First-principles data

cubic RbKMg2F6 [Fm-3m] by DFT (PBE) -> minimum optical phonon frequency ω_min at the Γ point (imaginary modes negative) 107.5 cm⁻¹, mean electronic dielectric constant ε∞ 2.127, isotropically averaged refractive index n(λ → ∞) 1.458, birefringence Δn (ne − no) 0.000
fluorite CdF2 by DFT (PBEsol) -> minimum optical phonon frequency ω_min at the Γ point (imaginary modes negative) 223.3 cm⁻¹, mean electronic dielectric constant ε∞ 2.867, isotropically averaged refractive index n(λ → ∞) 1.693, birefringence Δn (ne − no) 0.000; vs experiment: electronic permittivity 2.4 (fluorite, 80 K), refractive index 1.5726 (at 632.8 nm)
cubic AlGa3P4 [P-43m] by DFT-LDA -> minimum optical phonon frequency ω_min at the Γ point (imaginary modes negative) 101.4 cm⁻¹
cubic Ge3As4 [I-43d] by DFT (r2SCAN) -> minimum optical phonon frequency ω_min at the Γ point (imaginary modes negative) 54.03 cm⁻¹
cubic KRbAu2 [Fm-3m] by DFT (PBE) -> minimum optical phonon frequency ω_min at the Γ point (imaginary modes negative) 30.29 cm⁻¹
GeSe, freestanding sheet by DFT-LDA -> minimum optical phonon frequency ω_min at the Γ point (imaginary modes negative) 24.79 cm⁻¹
InGaN2 [P3m1], -0.75% uniaxial strain along [1-100] by DFT (PBEsol) -> minimum optical phonon frequency ω_min at the Γ point (imaginary modes negative) 104.8 cm⁻¹
MoSe2, freestanding sheet, -0.5% uniaxial strain along a shortest lattice vector by PET-MAD-S 1.6 (machine-learned potential) -> minimum optical phonon frequency ω_min at the Γ point (imaginary modes negative) 155.5 cm⁻¹
trigonal SiGe [P-3m1], +2.4% biaxial strain in the (0001) plane, other dimensions held by PET-OMat-S (machine-learned potential) -> minimum optical phonon frequency ω_min at the Γ point (imaginary modes negative) 57.37 cm⁻¹
CuAu-ordered Ga2AsSb by MACE-MPA-0 (machine-learned potential) -> minimum optical phonon frequency ω_min at the Γ point (imaginary modes negative) 64.29 cm⁻¹
trigonal LaLuO3 [P3m1], -1.6% biaxial strain in the (0001) plane by SevenNet-0 (machine-learned potential) -> minimum optical phonon frequency ω_min at the Γ point (imaginary modes negative) 89.84 cm⁻¹
orthorhombic SnSiO4 [Cmmm], on the lattice of SnGeO4 by DFT (r2SCAN) -> minimum optical phonon frequency ω_min at the Γ point (imaginary modes negative) 172.4 cm⁻¹